Calculated properties

Formula & Space group & System & Method & Remark & Result & experiment \\
\hline
Mg2GaSbN4 & Pmc21 & - & BEEF-vdW & - & V/N 13.4 Å3/atom & - \\
Sr2TeSe2 & I4/mmm & - & WC & doubtful: it includes the strain energy of another functional's geometry & E_form -1.54 eV/atom & - \\
Rb2NaNF6 & Fm-3m & - & LDA & - & E_form -1.83 eV/atom & - \\
1T-VTe2 & P-3m1 & +1.5% biaxial strain in the (0001) plane & LDA & doubtful & E(ε) − E(0) 3.805 meV per atom; half-trace of the in-plane stress tensor (compression negative) 1.919 GPa & - \\
VMnGaC & P-6m2 & - & r2SCAN & - & average DOS within approximately ±0.2 eV of the Fermi level 0.349 states/eV per atom; DOS spin polarization near E_F -37.11 %; largest atomic spin magnetic moment 2.915 Bohr magnetons & - \\
TaNbCN & R-3m & +2.4% uniaxial strain along [0001] & r2SCAN & - & average DOS within approximately ±0.2 eV of the Fermi level 0.263 states/eV per atom; E(ε) − E(0) 7.828 meV per atom; tension-positive uniaxial stress 9.681 GPa & - \\
YFe2GeP & I4mm & +2.4% strain along the [110] axis, no transverse cell relaxation & r2SCAN & - & average DOS within approximately ±0.2 eV of the Fermi level 0.503 states/eV per atom; E(ε) − E(0) 7.899 meV per atom; tension-positive uniaxial stress 7.122 GPa & - \\
HfAu5 intermetallic & Cmmm & - & r2SCAN+rVV10 & - & computed energy gap 0.00 eV & - \\
calcium magnesium palladium silicide CaMgPd2Si2 & P-3m1 & +0.5% uniaxial strain parallel to [11-20] & r2SCAN & - & lattice parameter a 4.234 Å; unit cell dimension c 7.031 Å; crystallographic density D_x 5.054 g cm⁻³; average nearest-neighbour interatomic distance 2.624 Å; minimum distance from Mg to its nearest neighbors 2.738 Å; longest Mg–X distance (X = first-shell neighbor) 2.855 Å & - \\
TlInSe2 & I4/mcm & on the lattice of TlInTe2 & PBEsol & - & computed energy gap 0.81 eV & TlInSe2 (TlSe type, I4/mcm): smallest direct gap = 1.36 eV (single crystal, forbidden direct transition, extrapolated to zero pressure, optical absorption) \\
chalcopyrite CuInS2 & I-42d & under 6 GPa & HSE06 & - & computed energy gap 1.50 eV & CuInS2 (chalcopyrite, I-42d) at ambient pressure: band gap = 1.54 eV (298 K) \\
IrCu4Al5 intermetallic & C2/m & - & MACE-MPA-0 (machine-learned potential) & - & V/N 14.3 Å3/atom & - \\
cesium indium bismuth bromide Cs2InBiBr6 & Fm-3m & (001) biaxial strain, ε = -2% & GW (G₀W₀@r2SCAN) & - & computed E_g^dir 1.373 eV & - \\
Ca2P2O7 & C2/m & - & PBEsol & - & harmonic mean of the directional hole effective masses 2.479 mₑ; arithmetic mean of the Voigt and Reuss shear moduli 45.10 GPa; E_VRH 117.0 GPa; ω_max(Γ) of the simulation cell 1149 cm^-1; VRH Poisson's ratio 0.297; polycrystalline P-wave velocity 7.267 km s⁻¹ & - \\
Co4CuIn5 & P4/mmm & - & PET-OMat-S (machine-learned potential) & without LO-TO splitting & ω_max(Γ) 190 cm^-1 & - \\
BaSnSb2O8 & C2/m & - & B3PW91 & - & computed energy gap 3.86 eV & - \\
indium silver cobalt antimonide In3Ag2Co2Sb3 & P3m1 & - & HSEsol+SOC & - & average DOS within approximately ±0.2 eV of the Fermi level 0.357 states/eV per atom & - \\
C9H5F3MoO3 & P1 & under 8 GPa & optB86b-vdW & - & computed E_g^dir 3.078 eV & - \\
As2SO2 & C2 & +3% biaxial strain in the (001) plane & LDA & - & m_e* 0.82 mₑ & - \\
Ti7Rh6 intermetallic & R-3m & - & MACE-MPA-0 (machine-learned potential) & - & wavenumber of the lowest-lying optical phonon at the Brillouin zone centre (negative if imaginary) 54.66 cm^-1 & - \\
AgNiIn2 intermetallic & P3m1 & under 12 GPa & r2SCAN & - & (V − V_0)/V_0 -11.45 % & - \\
ordered Zn0.4Hg0.6Te & I-4m2 & - & B3LYP & - & computed energy gap 0.95 eV & - \\
SiSe2 & P-3m1 & - & RPA@r2SCAN & doubtful: it includes the strain energy of another functional's geometry & E_form -0.40 eV/atom & SiSe2 (Ibam): formation enthalpy = -180 kJ/mol (298 K, thermochemical tables) \\
ScMn2 intermetallic & Fd-3m & - & PBEsol & - & VRH Poisson's ratio 0.382; polycrystalline P-wave velocity 6.238 km s⁻¹; isotropic aggregate V_S 2.728 km s⁻¹; elastic-constant Debye temperature T_D 386.4 K & - \\